Crystal & Space group & Case & lab value & Theory & Remark & Result \\
\hline
YMoC$_{2}$ & Pnma & (100) slab & - & PBEsol & - & surface energy 2.22 J/m2 \\
MgMn$_{4}$O$_{8}$ & P$\bar{1}$ & - & - & r2SCAN+U & - & density 4.28 g/cm³; energy above competing phases 53 meV/atom \\
VSCl & I-4m2 & - & - & r2SCAN & - & highest vibration at Γ, without the longitudinal shift 426 cm⁻¹; share of the strongest infrared line in the strength of all 36 %; strength of the strongest infrared line 109 km/mol per formula unit; strength per volume of all the infrared lines 5.04 km/mol per Å³; frequency of the strongest infrared line 251 cm⁻¹ \\
MgAgAs-type LuNiSb & - & - & - & r2SCAN & - & density 9.75 g/cm³; energy above competing phases -138 meV/atom; cohesive energy 4.77 eV/atom \\
Hg$_{2}$CdTe$_{3}$ & Cc & temperature: 300, mass of: Cd, mass: 200.6 & - & Boltzmann equation in r2SCAN+rVV10, with Cd's mass set to 200.6 & without scattering by electrons & lattice thermal conductivity along b at 300 K by the Boltzmann equation in r2SCAN, with one element's mass changed 0.62 W/(m K); lattice thermal conductivity along c at 300 K by the Boltzmann equation in r2SCAN, with one element's mass changed 0.68 W/(m K) \\
2H-WS2 & P63/mmc & carriers: both & - & full matrix elements in PBEsol, on HSE06's bands & - & electron mobility from full matrix elements 200 cm²/(V s); hole mobility from full matrix elements 690 cm²/(V s) \\
Sr$_{4}$Sn$_{3}$O$_{10}$ & I4/mmm & - & - & BSE on r2SCAN & - & linear dichroism of the O K edge 1.01 Mb; depth of the O K edge's first peak under the conduction band by the Bethe-Salpeter equation -3.3 eV \\
chalcopyrite ZnSnP2 & I-42d & - & thermal conductivity = 4.2 W/(m K) (polycrystal, 300 K, flash thermal diffusivity) & Boltzmann equation in the hybrid HSE06 & - & share of the lattice thermal conductivity that is tunnelling between modes at 300 K by the Boltzmann equation in HSE06 1.00 %; ratio of the best direction's lattice thermal conductivity to the worst's at 300 K by the Boltzmann equation in HSE06 1.05; lattice thermal conductivity in its worst direction at 300 K by the Boltzmann equation in HSE06 37.13 W/(m K); mean width of the phonons, as a share of their frequency, at 300 K by the Boltzmann equation in HSE06 0.40 %; mean lattice thermal conductivity in HSE06 at 300 K 37.8 W/(m K) \\
MgAg6Cd & Pmm2 & (012) surface & - & r2SCAN & - & surface energy 0.97 J/m2 \\
GdAsTe & Pnma & - & - & r2SCAN & - & magnetic moment 0.00 μB/atom \\
Hf$_{3}$FeCo$_{8}$ & R3m & - & - & r2SCAN & - & shear modulus 78 GPa; Young's modulus 205 GPa \\
YGaN$_{2}$ & Pmc2$_{1}$ & - & - & HSE06 & - & lattice thermal conductivity in its best direction at 300 K by the Boltzmann equation in HSE06 20.74 W/(m K) \\
Hf$_{2}$PbC MAX phase & - & - & - & r2SCAN & - & formation energy -0.72 eV/atom \\
Tm$_{2}$Ir$_{9}$B$_{6}$ & P6/mmm & - & - & r2SCAN & - & shear modulus 139 GPa; Young's modulus 355 GPa \\
Sr$_{2}$Ni$_{3}$ & Cmce & - & - & r2SCAN & - & magnetic moment 0.00 μB/atom \\
Pr2MnTiO6 & P21/c & - & - & r2SCAN+U & - & formation energy -3.32 eV/atom \\
LiGaO$_{2}$ & Pna2$_{1}$ & - & band gap = 5.6 eV (powder, optical band gap) & HSE06 & - & calculated band gap 5.12 eV \\
ScRhTe & F$\bar{4}$3m & - & - & r2SCAN & - & electronic permittivity by r2SCAN 14.95 \\
Ti$_{2}$GaSi$_{3}$ & C2 & - & - & r2SCAN & - & shear modulus 99 GPa; Young's modulus 241 GPa \\
Ni3Sn-type Ni$_{3}$In & - & - & - & PBEsol, at 300 K with vibrations & - & volume at 300 K with vibrations by PBEsol 12.66 Å³ per atom \\
BaAgGa$_{6}$ & P4/mmm & - & - & r2SCAN & - & bulk modulus 60 GPa \\
NbV5 & P-3m1 & - & - & r2SCAN & - & volume 14.6 Å³/atom \\
BaZn$_{2}$Ge$_{2}$ & I4/mmm & - & - & r2SCAN & - & calculated band gap 0.00 eV \\
NiPd2Te2 & Ibam & - & - & PBEsol & - & formation energy -0.34 eV/atom \\
In$_{2}$ZrSe$_{3}$ & P2$_{1}$/m & - & - & HSEsol & - & magnetic moment 0.00 μB/atom \\
Au$_{2}$O(SeO$_{3}$)$_{2}$ & Pba2 & - & - & r2SCAN, static, by perturbation theory & - & largest static d for like polarisations 4.65 pm/V; powder-averaged static d 3.70 pm/V \\
ZnGaPS & R3m & - & - & optB86b-vdW & - & volume 20.2 Å³/atom \\
Ba$_{3}$In$_{2}$O$_{6}$ & I4/mmm & - & volume = 17.29 Å³/atom (diffraction) & r2SCANh & - & volume 17.3 Å³/atom \\
Hf$_{4}$Fe$_{4}$Ge$_{7}$ & I4/mmm & - & - & r2SCAN & - & volume 15.3 Å³/atom \\
HfVO$_{4}$ & P2/c & temperature: 300 & - & HSE06 & without scattering by spins & lattice thermal conductivity in its best direction at 300 K by the Boltzmann equation in HSE06 9.56 W/(m K); mean lattice thermal conductivity with one isotope of each element at 300 K by the Boltzmann equation in HSE06 8.20 W/(m K); lattice thermal conductivity along a at 300 K by the Boltzmann equation in HSE06 9.13 W/(m K); lattice thermal conductivity along b at 300 K by the Boltzmann equation in HSE06 6.04 W/(m K); lattice thermal conductivity along c at 300 K by the Boltzmann equation in HSE06 9.28 W/(m K) \\
Cu$_{2}$ZnIn$_{2}$S$_{5}$ & C222$_{1}$ & temperature: 300 & - & r2SCAN & - & lattice thermal conductivity in its best direction at 300 K by the Boltzmann equation in r2SCAN 7.76 W/(m K); mean lattice thermal conductivity with one isotope of each element at 300 K by the Boltzmann equation in r2SCAN 7.40 W/(m K); share of the heat-carrying phonons' scattering that is by four-phonon collisions at 300 K by the Boltzmann equation in r2SCAN 16.8 %; free path beyond which half of the heat is carried at 300 K by the Boltzmann equation in r2SCAN 180.6 nm; lattice thermal conductivity along a at 300 K by the Boltzmann equation in r2SCAN 6.90 W/(m K); lattice thermal conductivity along b at 300 K by the Boltzmann equation in r2SCAN 7.76 W/(m K) \\
Cu2ZnSiSe2S2 & C2 & - & - & r2SCAN+rVV10 & - & lowest optical vibration at Γ 71 cm⁻¹; highest vibration at Γ, with the longitudinal shift 508 cm⁻¹; largest principal static permittivity 10.0 \\